Bi1 Pd12 Y3 (space group P4/mmm), neutral Y self-interstitial (Y_i), 32-atom cell, from the pure elements; PBEsol; formation energy: 4.8 eV
tetragonal ADA (H6AsNO4), S substitutional on N (SN), 1 in 4; EV93 (remark: doubtful: the cell's symmetry or starting geometry may have kept it from a lower structure); largest spin moment on one atom: 0.001 μB
NbAu4 (space group I4/m), (101) surface, 10.5 Å film; r2SCAN+D3(BJ)+SOC; work function: 5.2 eV
Nb1 Ta10 (0 0 1) (space group C2/m), 7.1 Å film; PBEsol; work function: 3.9 eV
Cd6 Cu1 In1 O8 (space group P-42m), neutral Cd vacancy (VCd) (site 3 of 3), 32-atom cell; HSE06; density of states within about 0.4 eV of the Fermi level: 0.037 states/eV per atom; spin polarisation near the Fermi level: -71.05 %; net spin moment of the cell: 2 μB; largest spin moment on one atom: 0.722 μB
Si4 Ta3 Ti3 (space group C2), neutral Ti-on-Ta antisite defect (TiTa) (6-fold site), 30-atom cell, from the pure elements; r2SCAN+rVV10; formation energy: -0.3 eV
Mo5 Nb2 Ta1 W1 (space group Cm); r2SCAN+D3(BJ) (remark: doubtful: it includes the strain energy of another functional's geometry); formation energy: -0.1 eV/atom
As1 S1 Sc2 (11-20) (space group R-3m), 5.6 Å film; HSE06 (remark: doubtful: it includes the strain energy of another functional's geometry); surface energy: 1.3 J/m2
ZrIr2In (space group I4/mmm); HSE06; density of states within about 0.2 eV of the Fermi level: 0.199 states/eV per atom; mean Fermi velocity: 9.911 10⁵ m/s
Bi1 Sb1 Sr1 Zn1 (space group C2/m); r2SCAN; lattice constant a: 6.379 Å; lattice constant b: 6.379 Å; lattice constant c: 11.87 Å
Au1 Na2 O2 Rb1 (space group Pnnm); r2SCAN; lattice constant a: 5.630 Å; lattice constant b: 9.898 Å; lattice constant c: 4.046 Å; vs experimental value: a = 5.59, b = 9.928, c = 4.086 Å (diffraction, on the paper's own axes)
In2 Pt1 Sc1 (space group I4/mmm); SevenNet-0 (machine-learned potential) (remark: doubtful: it relaxed to a cell whose proportions differ from the given one's by over 8%); volume: 21 Å³/atom
LaYbH2O4 (space group Pm); r2SCAN; mean distance from Yb to its 7 nearest neighbours: 2.319 Å; mean distance from La to its 7 nearest neighbours: 2.463 Å
As2 Ga4 In1 Sb3 (1 0 0) (space group I-4m2), 4.3 Å film; HISS; calculated band gap: 1.3 eV
P1 Sb1 Te3 (space group C2/m); HSE06+D3(BJ) (remark: doubtful: it includes the strain energy of another functional's geometry); formation energy: 0.1 eV/atom
As4 Cu3 Pt1 Sr2 (space group P-4m2); HSE06; density of states within about 0.4 eV of the Fermi level: 0.324 states/eV per atom